Sc₂HfB₆(101̄0) slab (P6/mmm, no. 191), 14.1 Å slab / r²SCAN / mean distance to the nearest neighbour 2.005 Å / distance between the film's outermost nuclei 12.79 Å / shortest distance between two atoms 1.642 Å
M-type YTaO₄, rhenium incorporated on the tantalum sublattice, sublattice concentration 1/4 / HSE / computed widest gap near the Fermi level 2.369 eV / computed gap between filled and empty levels 2.369 eV / net spin moment of the cell 2 μB / largest spin moment on one atom 1.016 μB [experimental value: undoped YTaO4 (C2/c): optical gap = 5.0 eV (single crystal, absorption edge from Tauc plots of polarized transmittance)]
D019 MoIr₃, lutetium incorporated on the molybdenum sublattice, sublattice concentration 1/6 / TPSS (remark: doubtful: it includes the strain energy of another functional's geometry) / substitution energy -1.3 eV
TaNbMo₆ (P4/mmm, no. 123), tungsten incorporated on the niobium sublattice, sublattice concentration 1/4 / GGA-PBEsol / substitution energy 0.2 eV
InGa₃As₄ (Pm, no. 6), aluminum incorporated on the gallium sublattice (site 1 of 3), sublattice concentration 1/12 / PET-OMAD-S (machine-learned potential) / substitution energy -0.2 eV
Li₂MgZrSe₂S₂ (P2/m, no. 10) / AM05 / computed band gap 0.5 eV
Fe₂CoPd₃(110) slab (P4/mmm, no. 123), 5.6 Å slab / vdW-DF-C09 (remark: doubtful) / spin polarisation near the Fermi level -75.74 %
MgS₂(001) slab (Pa3̄, no. 205), 15.2 Å slab / r²SCAN / electron affinity 3.1 eV
TaNb3C2 (Pmn21) / DFT-LDA / density of states within about 0.4 eV of the Fermi level 0.417 states/eV per atom
BeOsSi (I4mm), (100) surface, 8.9 Å film / TPSS (remark: doubtful: it includes the strain energy of another functional's geometry) / surface energy 3.2 J/m2
Ge₃SiC (Cm, no. 8), nitrogen incorporated on the carbon sublattice (next to 3 Ge and 1 Si), sublattice concentration 1/6 / BLYP (remark: doubtful: it includes the strain energy of another functional's geometry) / substitution energy -0.1 eV
Bi₂Sb₄S₃Te₆ (Cm, no. 8), two-dimensional (2D) nanosheet, 1 ML / rVV10 / electron effective mass 0.13 m_e